Simulation summary

compound	symmetry	system	theory	average volume per atom [Å^3/atom]	measured
trigonal Ti₃Ta₃Al₂C₄	P3m1	(101̄0) biaxial strain, ε = -1%	PBE	12.8	-
VFeS2F2	Pmm2	at 8 GPa	rev-vdW-DF2	12.5	-
tetragonal Mg₃Cu₂O₅	I4/mmm	-	PBEsol+U	9.1	-
alpha-cristobalite SiO2	P41212	-1.2% biaxial strain in the (001) plane	Vashishta (force field)	13.3	unstrained SiO2 (P41212): volume 14.27 Å³/atom (diffraction)